DFT results

compound; symmetry; system; method; remark; result; experiment
LaPdPb2; P4/mmm; -; rSCAN; doubtful: it includes the strain energy of another functional's geometry; heat of formation -0.5 eV per atom; -
IrAgCu2; I-4m2; -; r2SCAN; -; "C44 62.27 GPa; Drude ħω_p (rms average over x, y and z) 3.062 eV; ħω_p,ab 3.328 eV; Drude plasma frequency for light polarized along c 2.443 eV; orientation-averaged ρλ product 16.71 10⁻¹⁶ Ω m²; ρλ perpendicular to the c-axis 13.97 10⁻¹⁶ Ω m²"; -
beta-Si3N4; P63/m; started as P63; non-SCC DFTB (tight binding); -; cell volume per atom 10 Å³/atom; volume 10.39 Å³/atom (150 K, diffraction)
KN3; R-3m; -; PBEsol; -; bulk modulus B 18 GPa; KN3 (I4/mcm): bulk modulus 18.6 GPa (powder, X-ray equation of state)
NbRu2Al; P4/mmm; -; r2SCAN; -; heat of formation -0.7 eV per atom; -
Ba2CuO2Cl; R-3m; +1% uniaxial strain along [0001]; PET-MAD-S 1.6 (machine-learned potential); -; "lowest optical phonon frequency at Γ (imaginary shown as negative) 42.37 1/cm; mean phonon thermal conductivity κph at a temperature of 300 K 3.455 W/m·K; phonon thermal conductivity perpendicular to the c-axis at 300 K 3.923 W/m·K; c-axis lattice thermal conductivity at 300 K 2.519 W/m·K; isotropic average of the lattice thermal conductivity tensor at 300 K in the absence of isotopic disorder 3.482 W/m·K"; -
wurtzite CuI; -; -; PET-OMAD-S (machine-learned potential); -; cell volume per atom 26 Å³/atom; volume 28.51 Å³/atom (diffraction)
CuAu-ordered GaAlN2; P-4m2; +1.6% biaxial strain in the (001) plane; PET-OMat-S (machine-learned potential); -; "strain-induced change in total energy 4.770 meV atom⁻¹; mean in-plane normal stress in the tension-positive convention 4.201 GPa"; -
sphalerite (ZnS); -; ε_biax = +0.8% in the (001) plane; Stillinger-Weber (force field); -; cell volume per atom 20 Å³/atom; unstrained ZnS (F-43m): volume 19.78 Å³/atom (diffraction)
stishovite (SiO2); P42/mnm; -2.4% [110] uniaxial strain; PET-OMAD-S (machine-learned potential); -; cell volume per atom 8 Å³/atom; unstrained SiO2 (P42/mnm): volume 7.77 Å³/atom (diffraction)
MoPt; Pmma; ε_biax = +0.75% in the (010) plane; PBE; -; cell volume per atom 16 Å³/atom; -
AlBNP; P3m1; -1% uniaxial strain along [11-20]; HSE06@PBE; -; calculated lowest direct bandgap 2.118 eV; -